First-principles data

triclinic NbO2(NO3) (P-1) | DFT-HSE06 | calculated band-gap energy: 3.88 eV
tetragonal ThFe4P2 (P4_2/mnm), (201) slab | DFT-r2SCAN | surface energy γ: 1.64 J/m²
triclinic Ca10Ac5P4NI20 (P1) | DFT-r2SCAN | E_f: -1.77 eV/atom
cubic Fe3Ge4As3 (Im-3m) | DFT-r2SCAN | volume: 14.4 A^3/atom
pseudobrookite-type MgTi2O5 | DFT-r2SCAN | volume: 11.3 A^3/atom; vs measured: volume 11.37 Å³/atom (diffraction)
CsRh2In2 (P4/nmm) | r2SCAN+rVV10 | magnetic moment: 0.00 Bohr magnetons per atom
monoclinic Lu6Hf3N10 (C2/m) | DFT-r2SCAN | magnetic moment: 0.00 Bohr magnetons per atom
tetragonal CaSnN2 (I4_1/amd) | DFT-HSE06 | calculated direct band gap: 2.30 eV | calculated band gap in the presence of spin-orbit coupling: 2.29 eV | ρ: 5.86 g/cm3 | E_compound − E_competing phases: 106 meV per atom; vs measured: CaSnN2 (R-3m): band gap 2.3 eV (UV-vis diffuse reflectance)
NiCu4Ge (P21/m), (100) surface, no spin | DFT-r2SCAN | surface energy γ: 1.35 J/m²
rhombohedral GaNb4S8 (R3m), (02-21) slab | DFT-r2SCAN | surface energy γ: 0.63 J/m²
rhombohedral Ir2Pt2Cu (R-3m) | DFT-r2SCAN | E_f: -0.06 eV/atom
orthorhombic SrLaInS4 (Pmc2_1) | DFT-HSE06 | calculated band-gap energy: 2.63 eV
hexagonal MgBeC (P6_3/mmc) | DFT-r2SCAN | E_f: 0.03 eV/atom
trigonal Pt2ThO6 (P-31m), (10-12) slab | DFT-r2SCAN (remark: may be polar) | surface energy γ: 1.62 J/m²
CsZnScSe2S (Cmcm) | DFT-HSE06 | calculated band-gap energy: 2.76 eV
monoclinic HfTi3Ge7TcF32 (Cm) | r2SCAN+rVV10 | E_f: -2.85 eV/atom
Ni5PdAl2 (P4/mmm) | DFT-r2SCAN | K_0: 198 GPa
T2-MgAl2C2, Si atom occupying an Al lattice site (Si_Al) | a hydrogen-like model (on r2SCAN's band mass) (remark: a hydrogen-like estimate) | donor level below the CBM: 0.01 eV | deepest defect transition level, from the nearer of the VBM and CBM: 0.01 eV
hexagonal Nb3TeS3 (P6_3/m) | r2SCAN+rVV10 | magnetic moment: 0.00 Bohr magnetons per atom
orthorhombic LuScAl2O6 (Pmn2_1) | DFT-HSE06 | magnetic moment: 0.00 Bohr magnetons per atom
cubic TiSnF6 (Fm-3m) | DFT-r2SCAN | volume: 19.4 A^3/atom
MgSeO3·2H2O (P21/c) | DFT-r2SCAN | E_f: -1.40 eV/atom
rhombohedral La3CNCl2 (R3m) | r2SCAN+rVV10 | ρ: 5.14 g/cm3 | E_compound − E_competing phases: 182 meV per atom | atomisation energy per atom: 5.60 eV/atom
orthorhombic ScFeCo (Imma) | DFT-r2SCAN | volume: 14.2 A^3/atom
rhombohedral BaSnO3 (R-3) | DFT-r2SCAN | E_f: -2.35 eV/atom
monoclinic SnGe2As3 (C2/m) | r2SCAN+rVV10 | calculated direct band gap: 0.46 eV
hexagonal ZnBe2S3 (P6_1) | DFT-r2SCAN | K_0: 90 GPa
orthorhombic Pd8Au7In3 (Cmmm), (100) slab | r2SCAN+rVV10 | surface energy γ: 1.45 J/m²
tetragonal Ca5Al6V4O24 (I4_122), (101) slab | DFT-r2SCAN | surface energy γ: 1.19 J/m²
rhombohedral Ni2GeSi3 (R-3m) | DFT-r2SCAN | ρ: 5.58 g/cm3 | E_compound − E_competing phases: 55 meV per atom | atomisation energy per atom: 4.81 eV/atom | DOS(E_F): 0.26 per eV per atom
monoclinic Si15C16P (Pm) | r2SCANh | magnetic moment: 0.00 Bohr magnetons per atom
rhombohedral In2Ti4N3 (R-3m) | DFT (LDA) | magnetic moment: 0.00 Bohr magnetons per atom